Simulation summary

ordered Hg<sub>0.6</sub>Zn<sub>0.4</sub>Te (1 0 0) surface in Imm2, no. 44, thickness t = 8.9 Å; HSE06; surface formation energy: 0.17 J m-2
Pd<sub>5</sub>Ag<sub>2</sub> in C2/c, no. 15; HSE06; mean density of states in a window of roughly ±0.4 eV centred on E<sub>F</sub>: 0.702 states/eV per atom
orthorhombic SrCuO<sub>2</sub>, In dopant on a Sr site (In<sub>Sr</sub>), 1/8 substitution; optB88-vdW (remark: doubtful: it includes the strain energy of another functional's geometry); substitution energy E<sub>sub</sub>: 4.36 eV
RhAl<sub>2</sub> in Fm-3m, no. 225; MACE-MPA-0 (machine-learned potential); cell volume per atom: 16.8 Å^3/atom
β-WB (1 0 0) surface in Cmcm, no. 63, thickness t = 6.3 Å; r²SCAN; surface formation energy: 3.83 J m-2
MoSi2-type Cr<sub>2</sub>Al, Zr dopant on a Cr site (Zr<sub>Cr</sub>), 1/18 substitution; r²SCAN; mean density of states in a window of roughly ±0.4 eV centred on E<sub>F</sub>: 0.732 states/eV per atom
ordered VMoSi<sub>3.5</sub>Ge<sub>0.5</sub> in Cm, no. 8; r²SCAN; v<sub>t</sub> (polycrystal): 5.198 km s⁻¹; Debye characteristic temperature from elastic data: 721.4 K
NbMoAs<sub>3</sub> in Cm, no. 8; HSE06 (remark: doubtful: it includes the strain energy of another functional's geometry); enthalpy of formation: -0.44 eV/atom
Ti<sub>3</sub>Mo<sub>13</sub> in Amm2, no. 38, Nb dopant on a Mo site (Nb<sub>Mo</sub>) (site 6 of 7), 1/26 substitution; HSE06; substitution energy E<sub>sub</sub>: 0.03 eV
HfTi5In6 in Immm, neutral In vacancy (next to 2 Hf, 4 In and 6 Ti), 36-atom cell; r²SCAN; mean density of states in a window of roughly ±0.4 eV centred on E<sub>F</sub>: 0.801 states/eV per atom
Ta<sub>2</sub>WAlC<sub>2</sub> in P3m1, no. 156, neutral W vacancy defect (Vac<sub>W</sub>) (6-fold site), 48-atom cell, chemical potentials of the pure elements; r2SCAN+SOC (remark: doubtful: it includes the strain energy of another functional's geometry); defect formation energy: -0.52 eV
silver metaborate in C2/m, zinc-on-boron substitution, site fraction 1/8; MACE-MPA-0+D3(BJ) (machine-learned potential); substitution energy E<sub>sub</sub>: 4.15 eV
WVS3Te in P3m1, neutral point defect Vac_V (6-fold site), 36-atom simulation cell, with respect to the elemental phases; SevenNet-l3i5 (machine-learned potential) (remark: doubtful: it includes the strain energy of another functional's geometry); defect formation energy: 4.71 eV
Sc<sub>3</sub>In<sub>2</sub>Te<sub>6</sub> in C2/m, no. 12; PBEsol; enthalpy of formation: -0.90 eV/atom
K<sub>2</sub>S<sub>2</sub>O<sub>5</sub> (0 1 0) surface in P2<sub>1</sub>/m, no. 11, thickness t = 9.2 Å; vdW-DF2; E<sub>vac</sub> − E<sub>VBM</sub>: 6.17 eV
Mg<sub>2</sub>SiO<sub>4</sub> in Cmc2<sub>1</sub>, no. 36, Cd dopant on a Si site (Cd<sub>Si</sub>), 1/10 substitution; HSE06; computed largest energy gap near the Fermi level: 5.634 eV; computed ε(lowest unoccupied) − ε(highest occupied): 0.734 eV; vs observed: undoped Mg2SiO4 (forsterite, Pnma): band gap = 7.8 eV
FeIrMnGa in F-43m; r²SCAN; cell volume per atom: 13.5 Å^3/atom
scheelite-type CaMoO<sub>4</sub>, Ru dopant on a Mo site (Ru<sub>Mo</sub>), 1/4 substitution; mBEEF; computed largest energy gap near the Fermi level: 1.069 eV; computed ε(lowest unoccupied) − ε(highest occupied): 0.983 eV; vs observed: undoped CaMoO4 (I41/a): band gap = 4.76 eV (single crystal, optical absorption edge)
Zr4GaSi in I422, neutral Si vacancy, 24-atom cell; HISS; mean density of states in a window of roughly ±0.4 eV centred on E<sub>F</sub>: 0.564 states/eV per atom
Nb2TiVO8 in Imm2; PET-OMat-S (machine-learned potential); compression modulus: 169 GPa
K<sub>4</sub>H<sub>3</sub>F (1 0 0) surface in I4/mmm, no. 139, thickness t = 11.0 Å; PBEsol; E<sub>vac</sub> − E<sub>VBM</sub>: 3.77 eV
Y<sub>8</sub>As<sub>4</sub>PSe<sub>3</sub> in R-3m, no. 166, neutral Se on the As site (Se<sub>As</sub>) (site 2 of 2), 32-atom cell, chemical potentials of the pure elements; PBEsol; defect formation energy: -0.50 eV
Hf<sub>2</sub>CN<sub>4</sub> (11-20) surface in P-3m1, no. 164, thickness t = 8.8 Å; LAK; E<sub>vac</sub> − E<sub>VBM</sub>: 5.23 eV
Al2NP in P3m1, neutral N vacancy (site 2 of 2), 32-atom cell, from the pure elements; PBEsol (remark: doubtful); defect formation energy: 3.93 eV
Rb4Cd4O2Se3S in P1; PBEsol; cell volume per atom: 26.2 Å^3/atom
Hf3W2Ti3Si8 in Pm, Ga substituting for Si (site 8 of 8), 1 in 16; PET-OMat-S (machine-learned potential); substitution energy E<sub>sub</sub>: 0.40 eV
NbTa<sub>5</sub>W<sub>3</sub> in Imm2, no. 44; r²SCAN; cell volume per atom: 17.3 Å^3/atom
BaFeN<sub>3</sub> in P-1, no. 2, neutral N vacancy defect (Vac<sub>N</sub>) (site 1 of 3), calculated in a cell of 30 atoms; PBEsol (remark: doubtful: the average over energy may be far from the value at the Fermi level itself, and can even change the other way); mean density of states in a window of roughly ±0.4 eV centred on E<sub>F</sub>: 0.317 states/eV per atom; spin polarisation in the vicinity of the Fermi level: -16.05 %
Zr<sub>2</sub>Al<sub>2</sub>Si<sub>2</sub>C<sub>5</sub> in R-3m, no. 166, Ga dopant on an Al site (Ga<sub>Al</sub>), Ga doping level: 25%; HISS; mean density of states in a window of roughly ±0.4 eV centred on E<sub>F</sub>: 0.093 states/eV per atom
Pt<sub>2</sub>Au<sub>2</sub>Cu<sub>3</sub> in P-1, no. 2, neutral Cu on the Au site (Cu<sub>Au</sub>), calculated in a cell of 28 atoms; HSE06; mean density of states in a window of roughly ±0.4 eV centred on E<sub>F</sub>: 0.282 states/eV per atom
Ti<sub>3</sub>Nb<sub>3</sub>C<sub>2</sub>N<sub>4</sub> in Pm, no. 6; PBEsol; lattice parameter along the a axis: 4.324 angstrom; b-axis length: 4.318 angstrom; c: 6.853 angstrom
ordered Sc<sub>0.4</sub>In<sub>0.4</sub>Ga<sub>0.2</sub>N (1 0 0) surface in C2/m, no. 12, thickness t = 4.6 Å; r2SCAN+SOC; surface formation energy: 2.61 J m-2